Benchmark for CsPO2S (P21/c)

Volume
- calculated, r²SCAN: 24.25 Å³/atom
- experiment: 23.69 Å³/atom (diffraction)